How well do first-principles methods describe C7H7CoNO6 (C2/c)?

Volume
- calculated, r2SCAN+rVV10: 9.22 Å³/atom
- lab: 9.58 Å³/atom (293 K, diffraction)